Calculated properties

| Compound | Space group | Case | measured | Theory | Remark | Result |
|---|---|---|---|---|---|---|
| Ni<sub>2</sub>AgSn | Fm-3m, no. 225 | - | - | PET-OMat-S (machine-learned potential) | - | incompressibility 133 GPa |
| In<sub>3</sub>AsSb<sub>2</sub> | I-4m2, no. 119 | - | - | PET-MAD-S 1.6 (machine-learned potential) | - | V/N 32.7 Å³ per atom |
| MgZnSnO<sub>4</sub> | Imma, no. 74 | - | - | rigid-ion Morse (force field) | - | lowest optical phonon frequency at Γ (imaginary shown as negative) 132.4 cm⁻¹ |
| Li2LuCl5 | I4/m | - | - | SevenNet-l3i5 (machine-learned potential) | - | incompressibility 20 GPa |
| half-Heusler YPdBi | F-43m | - | - | PET-MAD-S 1.6 (machine-learned potential) | - | E<sub>f</sub> -1.07 eV atom⁻¹ |
| orthorhombic barium plumbate | - | initial structure: C2/m | a = 6.007, b = 8.476, c = 6.063 Å (diffraction, on the paper's own axes); BaPbO3 (perovskite, Pm-3m): density 8.3 g/cm³ | PBEsol | - | density ρ 8.246 g/cm^3; average nearest-neighbor distance 2.278 Å; lattice constant a 6.038 Å; b-axis lattice constant 8.541 Å; c lattice constant 6.131 Å; shortest Pb–X distance (X any atom) 2.177 Å |
| ZnSn<sub>3</sub>O<sub>4</sub> | I4mm, no. 107 | - | - | SevenNet-l3i5+D3(BJ) (machine-learned potential) | - | V/N 17.3 Å³ per atom |
| B20 cobalt monosilicide | P2<sub>1</sub>3, no. 198 | - | formation enthalpy -24 kcal/mol, or -0.52 eV/atom (FeSi type) | PBE | - | E<sub>f</sub> -0.61 eV atom⁻¹ |
| CuCo2CrO4 | C2/m | +1% biaxial strain in the (001) plane, other dimensions held | - | LDA | - | net magnetic moment μ 0.51 μ_B/atom |
| In<sub>4</sub>NPAs<sub>2</sub> | Cm, no. 8 | +1.6% isotropic strain within the (001) plane | - | PBEsol | - | energy relative to the unstrained structure 3.345 meV per atom; avg. in-plane stress (+ = tension) 1.434 GPa |
| TiNbAl<sub>4</sub> | Amm2, no. 38 | - | - | LDA | - | V/N 15.3 Å³ per atom |
| Ag2O | P-3m1 | on the lattice of Ag2F | - | PBE | - | elastic stiffness c13 30.36 GPa; elastic stiffness c33 71.50 GPa; elastic stiffness c44 10.30 GPa; Voigt-Reuss-Hill Poisson ratio ν<sub>VRH</sub> 0.355; polycrystalline longitudinal sound velocity 3.003 km s⁻¹; speed of sound (shear waves, polycrystal) 1.425 km s⁻¹ |
| TlCrS<sub>2</sub> | R3m, no. 160 | - | - | PW91 | - | mean density of states in a window of roughly ±0.2 eV centred on E<sub>F</sub> 0.341 states/eV per atom; mean Fermi speed 2.470 10⁵ m/s; near-E<sub>F</sub> spin polarization 53.09 %; maximum local spin moment 2.872 μB |
| PbZnO<sub>2</sub> | P4mm, no. 99 | - | - | HSE06@PBE | - | calculated direct band gap 3.062 eV |
| CuAu-ordered GaAlN2 | P-4m2 | - | - | r2SCAN | - | calculated E<sub>g</sub> 3.36 eV |
| HfPtS<sub>2</sub>Se<sub>2</sub> | Pm, no. 6 | -3% uniaxial deformation along [010] | - | r²SCAN+rVV10 | without LO-TO splitting | maximum zone-center phonon frequency (no LO-TO splitting) 343 cm⁻¹ |
| Li<sub>2</sub>TaNbO<sub>6</sub> | Amm2, no. 38 | -1.5% isotropic strain within the (100) plane | - | PBEsol | - | maximum first-shell bond length around niobium 1.976 Å; perpendicular strain ε<sub>⊥</sub> along the (100) normal 0.791 % |
| thortveitite-type yttrium pyrosilicate | - | (100) biaxial strain, ε<sub>∥</sub> = +1.6%, ε<sub>⊥</sub> = 0 | - | PBE | - | average nearest-neighbor distance 1.770 Å; shortest Y–neighbor distance in the first coordination shell 2.286 Å; maximum first-shell bond length around yttrium 2.353 Å |
| HfTa<sub>2</sub>C<sub>3</sub> | P-3m1, no. 164 | -1% uniaxial deformation along [1-100] | - | LDA | - | mean density of states in a window of roughly ±0.2 eV centred on E<sub>F</sub> 0.278 states/eV per atom |
| cubic potassium bismuthide | - | - | - | PBE0 | - | calculated E<sub>g</sub> 1.39 eV |
| CuInGeSe<sub>4</sub> | I-4, no. 82 | -2% isotropic strain within the (001) plane | - | AM05 | - | energy relative to the unstrained structure 2.386 meV per atom; avg. in-plane stress (+ = tension) -0.752 GPa |
| Ge2As2Te5 | P-3m1 | +1% uniaxial strain along [11-20] | - | rev-vdW-DF2 | - | V/N 27.7 Å³ per atom |
| LiGaMo<sub>2</sub>O<sub>8</sub> | P-1, no. 2 | -3.6% isotropic strain within the (010) plane | - | PBEsol | without LO-TO splitting | maximum zone-center phonon frequency (no LO-TO splitting) 984 cm⁻¹ |
| Ti2Pt2AlP | R3m | - | - | PBE | - | m<sub>e</sub>* 0.56 m_0 |
| WMoN<sub>2</sub> | P-3m1, no. 164 | - | - | PET-OMAD-S (machine-learned potential) | - | V/N 9.9 Å³ per atom |
| In<sub>3</sub>Al<sub>3</sub>P<sub>4</sub>As<sub>2</sub> | Cm, no. 8 | +0.8% isotropic strain within the (010) plane | - | PET-OMat-S+D3(BJ) (machine-learned potential) | - | energy relative to the unstrained structure 1.330 meV per atom; avg. in-plane stress (+ = tension) 1.105 GPa |
| calcite-type indium orthoborate | - | - | - | GW (G0W0@PBE) | - | calculated direct band gap 4.876 eV |
| Pb5C4Ge | R3m | - | - | LDA | - | E<sub>f</sub> 1.28 eV atom⁻¹ |
| Sr<sub>2</sub>RuNbO<sub>6</sub> | P4/mmm, no. 123 | +2% uniaxial deformation along [001] | - | r2SCAN | - | net magnetic moment μ 0.10 μ_B/atom |
| copper gallium disulfide | P4/mmm, no. 123 | uniaxial [001] strain of +3%, laterally clamped | unstrained CuGaS2 (chalcopyrite, I-42d): highest zone-centre phonon 372 cm⁻¹ (Raman spectroscopy) | PBEsol | without LO-TO splitting | maximum zone-center phonon frequency (no LO-TO splitting) 277 cm⁻¹ |
| AlBN<sub>2</sub> | Pmma, no. 51 | - | - | rev-vdW-DF2 | - | maximum first-shell bond length around nitrogen 1.544 Å |
| CdSiN<sub>2</sub> | R3m, no. 160 | - | - | HSE06 | - | calculated E<sub>g</sub> 0.56 eV |